{"compound": "chalcopyrite ZnSiP2", "space_group": "I-42d", "method": "AM05", "volume [Å³/atom]": 18.9}
{"compound": "WNi₂", "space_group": "Immm", "method": "GGA-PBEsol", "volume [Å³/atom]": 12.0}
{"compound": "L12 TiIr₃", "space_group": "Pm-3m", "experiment": "volume = 14.36 Å³/atom (diffraction)", "method": "mBEEF", "volume [Å³/atom]": 13.8}
{"compound": "CH₅NO₂", "space_group": "Pc", "system": "at 1 GPa", "method": "LDA", "volume [Å³/atom]": 7.5}
{"compound": "rhombohedral Sb₂Te₃", "space_group": "R-3m", "experiment": "volume = 31.24 Å³/atom (diffraction)", "method": "SCAN+rVV10", "volume [Å³/atom]": 32.3}
{"compound": "BaTaNbO₆", "space_group": "Cm", "method": "GGA-PBEsol", "volume [Å³/atom]": 15.5}
{"compound": "Cd₅SSeTe₃", "space_group": "R3m", "system": "under uniaxial strain of -1.6% in the [0001] direction", "method": "PET-OMAD-S (machine-learned potential)", "volume [Å³/atom]": 30.8}
{"compound": "MgBeZn₂Te₄", "space_group": "R3m", "system": "-2.4% equibiaxial strain in (10-10)", "method": "MACE-MPA-0 (machine-learned potential)", "volume [Å³/atom]": 28.4}
{"compound": "Ti₄C₃N", "space_group": "Cmmm", "method": "GGA-PBEsol", "volume [Å³/atom]": 9.7}
{"compound": "HfZr₂Pt₃Zn₃", "space_group": "Amm2", "method": "PET-OMat-S (machine-learned potential)", "volume [Å³/atom]": 17.6}
{"compound": "Ba2OsO6", "space_group": "P-3m1", "method": "HSE", "volume [Å³/atom]": 14.3}
{"compound": "GaAl3N3As", "space_group": "Pm", "method": "HSE", "volume [Å³/atom]": 13.1}